First-principles data

| formula | space group | system | theory | remark | result | experimental value |
|---|---|---|---|---|---|---|
| NaBa3BiO6 | R-3c | -1% uniaxial strain parallel to [1-100] | DFT (LDA) | - | energy relative to the unstrained structure 0.650 meV/atom; σ_uniaxial (tensile > 0) -1.132 GPa | - |
| HfSnO4 | I41/a | - | SevenNet-0 (machine-learned potential) | - | relative total energy (P-4m2 phase taken as zero) -26.94 meV/atom | - |
| Pb2ZrTiO6 | I4mm | +0.8% uniaxial strain along [001] | DFT-PBEsol | - | energy relative to the unstrained structure 0.135 meV/atom; σ_uniaxial (tensile > 0) 0.608 GPa | - |
| Sb2S2Te | I4/mmm | at 2 GPa | DFT-PBE | - | volume 25 Å³ per atom | - |
| CaZn2P2 | P-3m1 | (10-10) in-plane biaxial strain of -1.5% | MACE-MPA-0+D3(BJ) (machine-learned potential) | - | volume 18 Å³ per atom | unstrained CaZn2P2 (P-3m1): volume 19.31 Å³/atom (diffraction) |
| rutile TiO2 | P42/mnm | - | DFT-r2SCAN | - | static dielectric constant κ 466 | static permittivity 100 (rutile, static) |
| BiSb3Se2Te4 | Cm | +2.25% uniaxial strain along [010], other dimensions held | PET-MAD-S 1.6+D3(BJ) (machine-learned potential) | - | energy relative to the unstrained structure 3.212 meV/atom; σ_uniaxial (tensile > 0) 1.416 GPa | - |
| SnP | I4mm | -3% biaxial strain in the (001) plane, other dimensions held | DFT-PBEsol | - | density of states within about 0.2 eV of the Fermi energy 0.233 states/eV per atom; average band velocity magnitude at E_F 13.99 10⁵ m/s | - |
| Ge3Si3N8 | Cc | ε_biax = +3% in the (001) plane, all other strains zero | CHGNet 0.3.0 (machine-learned potential) | - | energy relative to the unstrained structure 23.62 meV/atom; mean in-plane stress σ_∥ (positive = tensile) 10.30 GPa | - |
| elpasolite Cs2NaBiF6 | - | at the lattice parameters of Cs2NaYF6 | DFT-PBE | without LO-TO splitting | top zone-centre optical mode 447 cm-1 | - |
| rock-salt InN | Fm-3m | - | DFT-r2SCAN | - | calculated VBM–CBM gap 0.4 eV | InN (phase not stated): band gap 0.7 eV (approximate, revised value) |
| Hg2Sb2Te5 | P-3m1 | - | PBE+D3(BJ) | - | volume 29 Å³ per atom | - |
| NaAgIBr | R3m | - | DFT-PBE | - | volume 30 Å³ per atom | - |
| CsCl-type PdAl | - | - | WC | - | density of states within about 0.2 eV of the Fermi energy 0.315 states/eV per atom; average band velocity magnitude at E_F 9.931 10⁵ m/s | - |
| NbSbBr | P-6m2 | ε_biax = +1% in the (0001) plane, all other strains zero | rev-vdW-DF2 | - | density of states within about 0.2 eV of the Fermi energy 0.689 states/eV per atom; energy relative to the unstrained structure 1.683 meV/atom; mean in-plane stress σ_∥ (positive = tensile) 1.471 GPa | - |
| SnGeSi4 | Imm2 | ε_biax = +1.5% in the (001) plane, all other strains zero | DFT-PBEsol | doubtful: the gap is so narrow that the bands may be inverted | CBM effective mass 0.28 m_e | - |